At the PBE level, barium disilicate (BaSi2O5) (space group Cmc21) shows a V/N of 16.5 A^3/atom. Experimentally, BaSi2O5 (Pnma) has a volume of 15.05 Å³/atom (diffraction). According to r²SCAN, Cd2Mn3CrO8 (space group R-3) has a V/N of 11.7 A^3/atom. At the HSE06 level, Lu2Hf2O7 (space group Ama2) shows a V/N of 12.6 A^3/atom. At the r2SCANh level, ordered Ba0.2Sr0.8S (space group P4/mmm) shows a V/N of 28.8 A^3/atom. According to r²SCAN, Fe3BN3 (space group P4mm) has a V/N of 9.8 A^3/atom. According to r²SCAN, Zr4TiSn2Sb2 (space group C2221) has a V/N of 21.8 A^3/atom. According to r²SCAN, AgErSe2 (space group P212121) has a V/N of 24.3 A^3/atom. As measured, it has a volume of 24.79 Å³/atom (diffraction). At the r²SCAN level, Ba5CdSn3 (space group P63/mcm) shows a V/N of 40.5 A^3/atom. According to r²SCAN, GeSi2O6 (space group P4/mmm) has a V/N of 24.6 A^3/atom. At the HSE06 level, GdZnPO (space group R-3m) shows a V/N of 17.0 A^3/atom. At the r2SCAN+rVV10 level, Lu2CdTe4 (space group Fd-3m) shows a V/N of 33.7 A^3/atom. At the r2SCAN+rVV10 level, K3SeS2 (space group P-62m) shows a V/N of 31.2 A^3/atom. According to r²SCAN, NaZnGa (space group Cmcm) has a V/N of 18.5 A^3/atom. According to r2SCAN+D4, dihydrogen disulfide (H2S2) (space group P21) has a V/N of 16.2 A^3/atom. At the r²SCAN level, LiSc3Al2 (space group P4/nmm) shows a V/N of 19.7 A^3/atom. At the r2SCAN+rVV10 level, Cs5Cr2Nb3S10 (space group P-6m2) shows a V/N of 22.3 A^3/atom.